Calculated properties

Compound  Symmetry  Functional  Result
Hf3Lu2O14Ta2  C2/m, monoclinic  DFT (r2SCAN)  E_f -3.5 eV per atom
BaSc2Te4  P2/m, monoclinic  DFT (r2SCAN)  net spin moment 0.0 μB/atom
Bi2O7Si2  C2/m, monoclinic  derived from the study of a defect (r2SCAN, against HSE06's band edges), and from the study of self-trapping (r2SCAN, with the carrier's self-interaction removed)  energy change on substituting a proton for a hole -1.28 eV
CoPd3  Pm-3m, cubic  DFT (r2SCAN)  theoretical density 11.03 g/cc; cohesion energy 4.25 eV per atom
Cl4GdNa  P-1, triclinic  an estimate of Ce³⁺'s light (PBEsol ΔSCF and a learned potential's force constants)  Ce(III) luminescence Stokes shift (est.) 0.14 eV; estimated spectral width of each of the two luminescence bands of trivalent cerium at 300 K 145 meV
KVO2(SeO3)  P21  DFT (r2SCAN)  theoretical density 2.86 g/cc; energy relative to the most stable decomposition products 53 meV atom⁻¹; cohesion energy 4.61 eV per atom
Bi2Mg8O11  P2, monoclinic  r2SCAN+U  E_f -2.6 eV per atom
HfLa2O5  Pnma, orthorhombic  hybrid DFT (HSE06)  computed energy gap 5.6 eV